optB86b-vdW run on m-lithium zirconate finished: atomic volume = 10 Å3/atom
optB86b-vdW run on ErPt2 (Fd-3m) finished: atomic volume = 18 Å3/atom; vs expt.: volume 18.11 Å³/atom (diffraction)
revPBE run on CdSc2S4 (Fd-3m) finished: atomic volume = 23 Å3/atom
r²SCAN+D4 run on orthorhombic KGaSnSe4 (I222) finished: atomic volume = 31 Å3/atom
PET-MAD (a learned potential that was trained on r²SCAN), at its own relaxed structure and not DFT's run on monoclinic thorium dicarbide finished: atomic volume = 15 Å3/atom; vs expt.: volume 14.69 Å³/atom (diffraction)
B3LYP run on cuprostibite (dicopper antimonide) finished: atomic volume = 18 Å3/atom; vs expt.: volume 16.28 Å³/atom (diffraction)
HSE06 hybrid DFT run on Tl2BiP2S7 (C2/c) finished: atomic volume = 28 Å3/atom; vs expt.: volume 25.30 Å³/atom (175 K, diffraction)
AM05 run on cubic Tl3TaS4 (I-43m) finished: atomic volume = 28 Å3/atom; vs expt.: volume 28.20 Å³/atom (diffraction)